Simulation summary

Task: estimate the WC result for RuTiHfN3 (I4mm, tetragonal) (at the lattice parameters of HfTiNbN3).
Answer: density of states within about 0.2 eV of the Fermi level 0.417 states/eV per atom

Experimentally, unstrained WO3 (P21/c) has a volume of 13.22 Å³/atom (diffraction).
Task: estimate the WC result for WO3 (Pbcm) (+1.5% uniaxial strain along [100]).
Answer: volume 14 Å³ per atom

Q: What does HSE give for V2Ta3 (R-3m) (on the lattice of V2Mo3)?
A: The calculated band gap is 0.0 eV.

Q: What does r²SCAN give for RhY2Si (Amm2, orthorhombic) (remark: without LO-TO splitting)?
A: The highest zone-center phonon is 307 cm⁻¹.

Task: estimate the SevenNet-0 (machine-learned potential) result for PbHf2N (P63/mmc, hexagonal) (remark: without LO-TO splitting).
Answer: highest zone-center phonon 421 cm⁻¹

Task: estimate the HSE result for GaCu2Sr (R-3m, rhombohedral).
Answer: density of states within about 0.2 eV of the Fermi level 0.385 states/eV per atom and mean Fermi velocity 7.497 10⁵ m/s

Q: What does PET-OMat-S (machine-learned potential) give for LaTeO3F (P-1) (+1% uniaxial strain along [100], other dimensions held)?
A: The energy relative to the unstrained cell is 0.669 meV/atom and the uniaxial stress, positive in tension is 0.997 GPa.

Task: estimate the DFT-LDA result for SnGe2Br6 (C2/m, monoclinic).
Answer: calculated band gap 1.7 eV